PET-OMAD-S (machine-learned potential) predicts that SnLu4C2Sb (#187) has an enthalpy of formation of -0.64 eV per atom. DFT-PBEsol gives AuSrSF (#129) a mean atomic volume of 18.0 Å3/atom. DFT-r2SCAN predicts that PdRbO6Br (#149) (remark: doubtful) has a hole effective mass (harmonic mean over directions) of 5.436 m_0. In the lab, SnNi (P63/mmc) shows a volume of 18.18 Å³/atom (diffraction). DFT-HSE06 predicts that SnNi (#63) has a mean atomic volume of 16.0 Å3/atom. DFT-r2SCAN predicts that Al2Mg3O6 (#160) has a lowest Γ-point phonon frequency excluding acoustic modes (imaginary reported as negative) of 85.48 cm⁻¹. DFT-PBEsol gives AlBN2 (#26) a lowest Γ-point phonon frequency excluding acoustic modes (imaginary reported as negative) of 251.3 cm⁻¹, an average κ_L at 300 K of 72.80 W/(m K) and an isotopically pure lattice thermal conductivity κ_pure at 300 K, averaged over x, y and z of 73.98 W/(m K). evGW@r2SCAN gives Al3NAs2 (I-4m2) a calculated lowest direct band-gap energy E_dir of 1.309 eV. DFT-PBEsol predicts that ordered Mg0.125Cd0.25Zn0.625Se (#156) has a mean atomic volume of 24.2 Å3/atom. MACE-MPA-0+D3(BJ) (machine-learned potential) gives CaRbSbBr6 (#149) an enthalpy of formation of -1.65 eV per atom. HSE06+D3(BJ) gives AuPSeS (P1) an enthalpy of formation of -0.06 eV per atom. WC gives KNaLiVS4 (I-4) an electron effective mass of 1.30 m_0. DFT-HSE06 gives Na2TeBr4I2 (#12) a calculated E_g of 2.55 eV. DFT-HSE06 gives Cu3AsSe3S (R3m) an enthalpy of formation of -0.23 eV per atom. DFT-r2SCAN gives Ti4C3 (#12) a density of electronic states g(E) within roughly 0.2 eV on either side of the Fermi level of 0.388 states/eV per atom. HISS gives InZnRh2 (#123) (-2% biaxial strain in the (110) plane) a calculated E_g of 0.00 eV. DFT-HSE06 predicts that Mo5Ru2Nb (#139) has a density of electronic states g(E) within roughly 0.2 eV on either side of the Fermi level of 1.011 states/eV per atom.